| crystal | space group | case | functional | remark | result | measured |
|---|---|---|---|---|---|---|
| SrRuFeO₆ (strontium ruthenium iron oxide) | P312, No. 149 | - | hybrid DFT (HSE06) | - | calculated widest gap near the Fermi level 1.715 eV; calculated gap between filled and empty levels 1.715 eV; largest spin moment on one atom 2.814 μB | - |
| monoclinic LaTaO₄ | - | - | DFT-PBEsol | - | calculated widest gap near the Fermi level 3.421 eV; calculated gap between filled and empty levels 3.421 eV | - |
| corundum-type In₂O₃ | R-3c, No. 167 | Lu_{In} center, 1 in 12 | MS1 | - | calculated widest gap near the Fermi level 1.760 eV; calculated gap between filled and empty levels 1.760 eV | undoped In2O3 (rhombohedral (corundum-type), from the matched diffraction card and hexagonal indexing, R-3c): optical gap = 3.08 eV (powder, UV-visible absorption) |
| BaSe₃ (barium selenide) | Pc, No. 7 | Vac_{Se}× center (site 1 of 3), 32-atom cell | GW (G0W0 from PBEsol) | - | calculated widest gap near the Fermi level 1.558 eV; calculated gap between filled and empty levels 1.558 eV | undoped BaSe3 (P-421m): band gap = 1.6 eV (powder, optical absorption edge) |
| In4Se3S | - | As substituting for Se (site 3 of 3) in a sheet, 1 in 12 | r²SCAN+D3(BJ) | - | calculated widest gap near the Fermi level 1.195 eV; calculated gap between filled and empty levels 0.546 eV | - |
| beta-SeO₂ | Pmc2₁, No. 26 | Cr_{Se} center (site 2 of 2), 1 in 8 | r²SCAN-L | - | calculated widest gap near the Fermi level 1.541 eV; calculated gap between filled and empty levels 1.541 eV | - |
| BSe | - | C substituting for B in a sheet, 1 in 32 | hybrid DFT (HSE06) | doubtful: differences from other cells or methods may come from unequal k-meshes, smearings or other settings | calculated widest gap near the Fermi level 2.274 eV; net spin moment of the cell 1 μB; largest spin moment on one atom 0.186 μB | - |
| SrSiO₃ | Pm-3m, No. 221 | - | DD-r²SCANH | - | calculated widest gap near the Fermi level 6.251 eV; calculated gap between filled and empty levels 6.251 eV | - |
| ScOBr | - | Lu_{Sc} center in a sheet, 1 in 8 | hybrid DFT (HSE06) | - | calculated widest gap near the Fermi level 4.860 eV; calculated gap between filled and empty levels 4.860 eV | - |
| K₄ZnSb₂ (potassium zinc antimonide) | R-3m, No. 166 | Ag_{Zn} center, 1 in 4 | MVS | - | calculated widest gap near the Fermi level 1.678 eV; calculated gap between filled and empty levels 0.000 eV | - |
| Pb₄SeTe₃ | Pm, No. 6 | Se_{Te}× center (site 1 of 3), 32-atom cell | DD-r²SCANH | - | calculated widest gap near the Fermi level 0.709 eV; calculated gap between filled and empty levels 0.709 eV | - |
| M'-type YTaO₄ | - | Na_{Ta} center, 12.5% Na | hybrid DFT (HSE06) | - | calculated widest gap near the Fermi level 2.566 eV; calculated gap between filled and empty levels 2.424 eV; net spin moment of the cell 4 μB; largest spin moment on one atom 0.845 μB | YTaO4 (P2/c): optical gap = 5.1 eV (at an unstated temperature, from absorption and luminescence, on a powder) |
| K2AlH5 | P4/mmm | neutral H vacancy (2-fold site), 32-atom cell | DD-RSH-CAM | doubtful | calculated widest gap near the Fermi level 2.192 eV | - |
| Ag₂MnGeS₄ | I-4, No. 82 | Vac_{Mn}× center, 32-atom cell | DFT (r2SCAN) | - | calculated widest gap near the Fermi level 1.488 eV; calculated gap between filled and empty levels 0.000 eV | - |
| In5Ga3P6As2 | Pm | - | MS0 | - | calculated widest gap near the Fermi level 0.610 eV; calculated gap between filled and empty levels 0.610 eV | - |
| Ba₂OFAt | C2/m, No. 12 | K_{Ba} center (5-fold site), 1 in 12 | hybrid DFT (HSE06) | - | calculated widest gap near the Fermi level 2.740 eV; calculated gap between filled and empty levels 0.914 eV; net spin moment of the cell 1 μB; largest spin moment on one atom 0.601 μB | - |